Calculations on HfSn₂SiO₈ [P-1, #2] with MACE-MPA-0 (machine-learned potential) yield an average volume per atom of 10.4 Å3/atom.

With DFT (PBE), we obtain for a CaF2-type NiSi₂(111) slab (d_slab = 9.4 Å) a ⟨dNN⟩ of 2.330 Å, a vertical distance between the film's topmost and bottommost nuclei of 7.611 Å and a smallest interatomic separation of 2.320 Å.

With PET-OMAD-S (machine-learned potential), we obtain for ordered MgAl₀.₅In₁.₅S₄ [R-3m, #166] an average volume per atom of 21.3 Å3/atom.

Calculations on PdNiSi₂ (palladium nickel silicide) [P2₁/m, #11] with DFT (PBE) yield a smallest interatomic separation of 2.292 Å.

With WC, we obtain for TiNiSi₄ (titanium nickel silicide) [R-3m, #166] a DOS within ~0.4 eV of EF of 0.345 states/eV per atom.

With PET-OMat-S (machine-learned potential), we obtain for ordered Sc₀.₂₅Al₀.₅In₀.₂₅N [Cm, #8] a formation energy of -0.91 eV atom⁻¹.

Calculations on intermetallic Li₂AgSn [Fm-3m, #225] with DFT (PBEsol) yield a DOS within ~0.2 eV of EF of 0.268 states/eV per atom and an average Fermi velocity of 11.20 10⁵ m/s.

As measured, TaS2 (P-3m1) has a work function of 5.2 eV. With DFT (r2SCAN), we obtain for a 2D form of 1T-TaS₂ [P-3m1, #164] (4-layer slab) a work function φ of 5.18 eV.

With rSCAN, we obtain for a LiBO₂(110) slab [I-42d, #122] (d_slab = 6.0 Å) an ionization potential of 6.85 eV.

Calculations on a FeSi-type RuSi(001) slab (d_slab = 4.7 Å) with DFT (PBE) (remark: doubtful: it includes the strain energy of another functional's geometry) yield a specific surface energy of 2.12 J m⁻².

Calculations on the (11-20) surface of CuPt-ordered InAlP2 [R3m] (6.0 Å film) with PBE+D3(BJ) yield an ionization potential of 5.35 eV.

When BaSnO3 (Pm-3m) is measured, the shear modulus is 99.9 GPa (cubic, ceramic), the Young's modulus is 244 GPa (ceramic, 298 K, 95% dense) and the Poisson's ratio is 0.221 (polycrystal, 95% dense, ultrasonic pulse-echo). Calculations on perovskite BaSnO₃ with PET-OMat-S (machine-learned potential) yield an arithmetic mean of the Voigt and Reuss shear moduli of 87.39 GPa, a modulus of elasticity (Hill average) of 215.2 GPa, an elastic modulus C11 of 247.8 GPa, an elastic modulus C12 of 76.30 GPa, an elastic modulus C44 of 88.50 GPa and a polycrystalline Poisson's ratio ν (Hill average) of 0.231.

Calculations on a B2 YAu(110) slab [Pm-3m, #221] (d_slab = 5.1 Å) with PET-OMAD-S (machine-learned potential) yield a specific surface energy of 0.91 J m⁻².

With DFT (PBEsol), we obtain for an ordered GaP₀.₅Sb₀.₅(11-20) slab [R3m, #160] (d_slab = 4.0 Å) a computed direct gap Eg,dir of 1.753 eV.

Calculations on SnSSe [Cm, #8] with PBE+D3 yield a computed direct gap Eg,dir of 0.963 eV.

With DFT (r2SCAN), we obtain for a Si₅CGe₄(100) slab [Imm2, #44] (d_slab = 3.7 Å) (remark: doubtful: it includes the strain energy of another functional's geometry) a specific surface energy of 0.93 J m⁻².

With DFT (PBE), we obtain for Ag₂CuNiAu₄Sn₄ [C2/m, #12] a ρ_calc of 11.19 g cm⁻³, a ⟨dNN⟩ of 2.753 Å, a lattice parameter a of 6.071 Å, a b lattice parameter of 13.30 Å, a lattice parameter c of 5.885 Å and a β (conventional cell) of 92.09 °.

Calculations on an intermetallic ScOs₂(10-10) slab [P6₃/mmc, #194] (d_slab = 8.9 Å) with DFT (PBEsol) yield a DOS within ~0.2 eV of EF of 1.143 states/eV per atom.

Experiment gives bulk TiN (rock-salt (B1), Fm-3m) a band gap of 0 eV (a metal, no gap). With DFT (r2SCAN), we obtain for the (001) surface plane of TiN (titanium nitride) (d_slab = 16.8 Å) a computed bandgap energy of 0.00 eV.

With DFT (PBEsol), we obtain for an intermetallic CoNiCu(100) slab [Imm2, #44] (d_slab = 4.9 Å) a ⟨dNN⟩ of 2.364 Å, a vertical distance between the film's topmost and bottommost nuclei of 3.819 Å and a smallest interatomic separation of 2.309 Å.

With DFT (PBEsol), we obtain for W_Nb in Li₂NbAsO₆ [R3, #146] (site fraction 1/4) (remark: doubtful: the moment doesn't fit the electron count, so bands are partly filled on this k-mesh) a computed width of the largest electronic gap close to EF of 2.449 eV and a computed energy separation between the highest filled and lowest empty states of 0.000 eV.

With DFT (PBEsol), we obtain for a MnP-type IrSi(100) slab (d_slab = 5.5 Å) a specific surface energy of 2.84 J m⁻².

Calculations on a theta-Al₂O₃(100) slab (d_slab = 17.4 Å) with revPBE yield an ionization potential of 6.70 eV.

With DFT (PBEsol), we obtain for LaGe2TaO8 [I-4m2] a conduction-band effective mass of 0.43 m_e.

Calculations on an intermetallic FeCu₄Al₅(010) slab [C2/m, #12] (d_slab = 8.0 Å) with PET-OMat-S (machine-learned potential) yield a specific surface energy of 1.40 J m⁻².

When WMoS2Se2 (alloy, P63/mmc) is measured, the optical gap is 1.74 eV (nanostructure, UV-Vis absorbance). With HSE06@PBE, we obtain for WMoS2Se2 [Pm] a computed bandgap energy of 1.39 eV.

Calculations on CaMgGe₄O₁₀ [P1, #1] with DFT (PBEsol) yield an average volume per atom of 11.0 Å3/atom.

With DFT (PBEsol), we obtain for intermetallic Ir₃Pt [P6₃/mmc, #194] a formation energy of 0.17 eV atom⁻¹.

With AM05, we obtain for the (010) surface plane of CoNiAlAs (cobalt nickel aluminum arsenide) [Pmc2₁, #26] (d_slab = 11.4 Å) a DOS within ~0.2 eV of EF of 0.472 states/eV per atom.

With DFT (PBEsol), we obtain for the (010) surface of PtGeO3 [Cc] (5.9 Å film) a computed direct gap Eg,dir of 0.456 eV.

Calculations on a ST12 Ge(001) slab (3.6 Å film with H-terminated surfaces) with HSE06@PBE yield a computed bandgap energy of 3.50 eV.

Calculations on Sn substituting for As (site 2 of 2) in B5N3As2 [R3m] (25% Sn) with optB88-vdW yield a DOS within ~0.4 eV of EF of 0.116 states/eV per atom.